Simulation summary

compound; space group; system; experiment; method; remark; result
SbSe₂; C2/m, #12; -; -; r2SCAN+D4; -; K0 27 GPa
IrNi₈; I4/mmm, #139; -; -; r2SCAN; -; "mass density 11.06 g/cm^3; energy above the lowest-energy combination of other phases 10 meV/atom; crystal binding energy relative to isolated atoms 4.92 eV per atom; total density of states (TDOS) at EF 1.01 per eV per atom"
MnSb₂O₆; P321, #150; -; volume 11.73 Å³/atom (diffraction); r2SCAN+U; -; volume 11.9 A^3/atom
HfCo4B4; I41/acd; -; -; r2SCAN; the magnetic order is undecided; magnetic moment 0.00 μB/atom
Cr₂AgF₇; P1̄, #2; -; -; r2SCAN; -; "largest atomic magnetic moment 2.38 Bohr magnetons; Js 0.00 T; energy gain of the FM state over the most stable alternative spin configuration -10 meV per magnetic atom"
TlIn2F7; Imm2; -; -; r2SCAN+rVV10; -; computed band gap 4.28 eV
(101) SnICl surface; Pnma, #62; -; -; r2SCAN+rVV10; -; "ionization potential (semilocal DFT) 6.11 eV; semilocal EA 3.49 eV"
Al₂SrGe₂; I4/mmm, #139; -; -; r2SCAN; -; computed band gap 0.00 eV
PtCuZnGa; F-43m; -; -; r2SCAN+rVV10; -; ΔHf -0.38 eV per atom
Li3Mg6HfTaO12; F222; -; -; r2SCAN; -; "mass density 5.23 g/cm^3; crystal binding energy relative to isolated atoms 5.69 eV per atom"
Ca2AgSi2; C2/m; -; -; PBEsol; -; ΔHf -0.51 eV per atom
Al₂Si₂O₇; P4₃2₁2, #96; -; -; r2SCAN; -; computed band gap 5.53 eV
IrGa₇In₆Ag₁₄O₂₈; P3̄, #147; -; -; r2SCANh; -; computed band gap 1.02 eV
VCr2B4; Immm; -; -; r2SCAN; -; "shear modulus G 222 GPa; Young's modulus (Y) 501 GPa"
ZrTe₂O₈; P2, #3; -; -; HSE06; -; "computed Eg (direct) 4.36 eV; computed electronic band gap Eg with SOC included 4.37 eV"
FeCoSi2; P21; dilute Ga solute; -; r2SCAN; -; "solution energy of Ga 0.45 eV; solution energy of Ga at the solubility limit 0.52 eV; ΔV_rel(Ga) 3.5 Å3; change in heat of solution ΔH_sol on going from the elemental reference to saturation 0.07 eV"